Simulation summary

PBEsol predicts that NaBCl4 in Cmcm has a volume of 24.0 Å³/atom.
HSE06 predicts that BaTa7O9 in P4/mmm has a volume of 12.8 Å³/atom.
In experiments on unstrained AuIn2 (Fm-3m), the volume is 22.91 Å³/atom (diffraction). r2SCAN gives intermetallic AuIn2 in Pnma (+1% (010) biaxial strain) a volume of 22.7 Å³/atom.
rigid-ion Morse (force field) predicts that TiSi2O6 in C2 (+1.2% [010] uniaxial strain) has a volume of 14.5 Å³/atom.